DFT results

In the lab, SrTiO3 (Pm-3m) shows a volume of 11.91 Å³/atom (diffraction). We ran rigid-ion Morse (force field) on cubic perovskite strontium titanium oxide and found that its average volume per atom is 12.1 Å3/atom.
We ran DFT-PBEsol on the (10-10) surface plane of Sc2In (No. 194) (4.3-Å-thick slab) and found that its surface energy σ is 1.46 J/m2.
We ran DFT (r2SCAN) on YScAl4N6 (No. 8) and found that its unit-cell parameter a is 5.697 angstrom, its unit-cell parameter b is 9.965 angstrom and its c is 5.064 angstrom.
In experiments on Cr3Se4 (C2/m), the ordered moment is 4 μB (for Cr, 4.2 K, Cr I site). We ran DFT-PBEsol on monoclinic Cr3Se4 (C2/m) and found that its mean density of states in a window of roughly ±0.2 eV centred on EF is 0.305 states/eV per atom, its spin polarisation near the Fermi level is 94.75 % and its max. atomic spin moment ms is 3.431 Bohr magnetons.
When the (010) surface of Y2HfGeO7 (Cm) (13.9 Å film) is calculated with DFT-PBE, the valence band maximum below the vacuum level is 5.64 eV.
When the (101) surface plane of bismuth oxyselenide (No. 139) (3.7-Å-thick slab) is calculated with DFT-PBE (remark: doubtful: it includes the strain energy of another functional's geometry), the surface energy σ is 0.49 J/m2.
When CuFeOSe (No. 156) is calculated with hybrid DFT (HSE06) (remark: not the ground state), the max. atomic spin moment ms is 3.608 Bohr magnetons.
We ran DFT-PBEsol on the (100) surface of PtPdSi (I-4m2) (10.2 Å film) (remark: doubtful: it includes the strain energy of another functional's geometry) and found that its surface energy σ is 1.48 J/m2.
We ran DFT (r2SCAN) on the (10-10) surface plane of potassium hexafluorotitanate(IV) (No. 164) (9.9-Å-thick slab) and found that its valence band maximum below the vacuum level is 7.85 eV.
We ran r2SCAN+SOC on Ca_K (next to 6 Cl) in K4Cl3Br (No. 166) (+1% equibiaxial strain in (0001) ∥ cubic {111}, replacing 1 in every 16) (remark: doubtful: it includes the strain energy of another functional's geometry) and found that its substitution energy E_sub is 1.43 eV.
When neutral V_O in cubic potassium tantalum oxide (supercell size: 40 atoms) is calculated with revPBE (remark: doubtful: the moment doesn't fit the electron count, so bands are partly filled on this k-mesh), the cell spin magnetic moment is 1.231 Bohr magnetons and the max. atomic spin moment ms is 0.174 Bohr magnetons.
When Cl_Se (next to 3 Hf) in HfTiSe4 (No. 164) (25% Cl doping) is calculated with LDA+SOC, the mean density of states in a window of roughly ±0.4 eV centred on EF is 0.467 states/eV per atom.
When Pt_Pd (next to 3 Li, 1 Na and 8 Pd) in NaLiPd6 (No. 12) (biaxial ε∥ = +2% on (001) ≡ {101}_tet, 8.33% Pt) is calculated with DFT-PBEsol, the mean density of states in a window of roughly ±0.4 eV centred on EF is 0.981 states/eV per atom.
We ran revPBE on a (101)-oriented slab of titanium dihydride (roughly 8 angstroms thick) and found that its mean density of states in a window of roughly ±0.2 eV centred on EF is 0.510 states/eV per atom.
We ran WC on Pb_In in InGaPSb (No. 160) (on 1 of 7 sublattice sites) and found that its mean density of states in a window of roughly ±0.4 eV centred on EF is 0.179 states/eV per atom.
We ran DFT-PBE on the (110) surface plane of HZO (No. 88) (7.1-Å-thick slab) and found that its computed band-gap energy is 3.52 eV.
We ran DFT-PBE on Ag_In in L21 LuCu2In (on 1 of 8 sublattice sites) and found that its mean density of states in a window of roughly ±0.4 eV centred on EF is 0.394 states/eV per atom.
We ran DFT (r2SCAN) on beta-Sn3N4 (P63/m) and found that its electron effective mass is 0.11 m0.
When the (010) surface plane of orthorhombic copper germanium selenide (17.8-Å-thick slab) is calculated with PET-MAD-S 1.6 (machine-learned potential), the surface energy σ is 0.30 J/m2.
When N_O (site 2 of 4) in Ag2PdP2O7 (No. 15) (on 1 of 14 sublattice sites) is calculated with DFT-PBE (remark: doubtful), the cell spin magnetic moment is 0.929 Bohr magnetons and the max. atomic spin moment ms is 0.172 Bohr magnetons.
When the (111) surface plane of CeSn3 (No. 221) (10.9-Å-thick slab) is calculated with DFT-PBE, the mean nearest-neighbour (NN) spacing is 3.233 angstrom, the z_max − z_min of the slab's atomic positions is 8.292 angstrom and the shortest nearest-neighbor distance is 3.168 angstrom.
We ran DFT (LDA) on PrAlO3 (R-3c) and found that its computed band-gap energy is 0.00 eV.
When corundum-type titanium sesquioxide is calculated with DFT-PBEsol (remark: doubtful), the mean density of states in a window of roughly ±0.4 eV centred on EF is 0.465 states/eV per atom.
We ran DFT-PBE on the (110) surface plane of B2 cobalt aluminide (No. 221) (18.1-Å-thick slab) and found that its mean nearest-neighbour (NN) spacing is 2.445 angstrom, its z_max − z_min of the slab's atomic positions is 16.34 angstrom and its shortest nearest-neighbor distance is 2.396 angstrom.
We ran DFT (LDA) on neutral Cu_i in magnesium antimonide (No. 164) (45-atom supercell at -1.5% (0001) epitaxial strain) and found that its computed energy gap between occupied and unoccupied states is 0.000 eV.
We ran DFT (LDA) on neutral V_Ti in TiMoN2 (No. 25) (supercell size: 32 atoms) and found that its mean density of states in a window of roughly ±0.4 eV centred on EF is 0.274 states/eV per atom.
We ran LDA+U on GeTiO4 (P312) and found that its hole effective mass (harmonic mean over directions) is 2.427 m0.
We ran DFT-PBEsol on the (010) surface plane of NaLaAg2Zn2 (No. 8) (9.3-Å-thick slab) and found that its mean density of states in a window of roughly ±0.2 eV centred on EF is 0.673 states/eV per atom.
When MgHgS2 (No. 160) is calculated with HSE06@PBE, the computed lowest direct band-gap energy E_dir is 1.777 eV.
We ran MS2 on neutral Si_Ge (site 2 of 5) in Ge5Si11 (No. 6) (germanium-rich, 32 atoms/cell) (remark: doubtful: it includes the strain energy of another functional's geometry) and found that its formation energy E_f is -0.04 eV.
We ran PBE+D3(BJ) on a sheet of W2Mo2S5Te3 (Cm) (1 layer) and found that its formation energy is -0.55 eV per atom.
When neutral Ni_Cu in Ni4AgCuSn2 (No. 166) (32 atoms per supercell, pure elements as reference) is calculated with MACE-MPA-0 (machine-learned potential), the formation energy E_f is 0.09 eV.